DFT results

Crystal & Space group & Case & Functional & Remark & Result & observed \\
\hline
rhombohedral AuPt & R-3m & - & DFT-PBEsol & - & phonon-induced electrical resistivity parallel to the basal plane at room temperature 4.283 μΩ-cm; phonon-induced electrical resistivity in the c direction at room temperature 3.256 μΩ-cm; λep 0.183; mean free path of electrons at room temperature 26.08 nm & Au0.5Pt0.5 (alloy): resistivity = 43.5 μΩ cm (quenched single-phase solid solution, approximate maximum near 50% Au) \\
tetragonal ordered Mg0.5Cd0.5Te & P-4m2 & - & DFT (r2SCAN) & - & unit-cell parameter a 4.611 angstrom; c lattice constant 6.484 angstrom; ρ 4.722 g/cc; mean nearest-neighbour distance 2.807 angstrom; minimum first-shell distance around Mg 2.795 angstrom; longest Mg–X distance (X = first-shell neighbor) 2.795 angstrom & - \\
Na2CdI4 & Cmmm & - & r2SCAN+D3(BJ)-ATM & - & ε(0) 7 & - \\
tetragonal AgTlS & P4/nmm & - & r2SCAN+rVV10 & - & volume 23 Å³/atom & - \\
orthorhombic SnPb4S3Se2 & Imm2 & - & GW (G0W0@HSE06) & - & calculated minimum direct band gap 0.424 eV & - \\
Sr2RuInO6 & Fm-3m & - & HSE12s & not the ground state & calculated electronic band gap 3.0 eV & - \\
TiAl3Co4 & Im-3m & - & PET-OMat-S (machine-learned potential) & - & polycrystalline shear modulus in the Voigt-Reuss-Hill approximation 70.08 GPa; isotropic Young's modulus in the Voigt–Reuss–Hill (VRH) scheme 185.1 GPa; maximum zone-centre vibrational frequency of the computational cell 364.1 1/cm; ΔE_mix vs. Pm-3m TiCo and Pm-3m AlCo -23.56 meV per atom; VRH Poisson's ratio 0.320; longitudinal wave speed cL in a polycrystal 6.482 km/s & - \\
RuPt & P4/mmm & +2.25% shear strain between [100] and [001] & DFT (r2SCAN) & - & mean nearest-neighbour distance 2.712 angstrom; minimum first-shell distance around Pt 2.712 angstrom; longest Pt–X distance (X = first-shell neighbor) 2.756 angstrom & - \\
BaNi3Cu2 & P6/mmm & - & DFT-PBEsol & - & enthalpy of formation 0.0 eV/atom & - \\
CuRh2 & P-3m1 & - & DFT (r2SCAN) & - & phonon-induced electrical resistivity parallel to the basal plane at room temperature 6.812 μΩ-cm; phonon-induced electrical resistivity in the c direction at room temperature 7.123 μΩ-cm; λep 0.273; mean free path of electrons at room temperature 9.110 nm & - \\
orthorhombic LuAcTe3 & Cmcm & - & hybrid DFT (HSE06) & - & calculated electronic band gap 0.8 eV & - \\
D019 SnFe3 & P6_3/mmc & -2.4% biaxial strain in the (0001) plane & r2SCAN+SOC & - & magnetic moment 2.0 μB/atom & unstrained SnFe3 (P63/mmc): saturation moment per atom = 1.7 μB (single crystal, 2 K, SQUID magnetometry) \\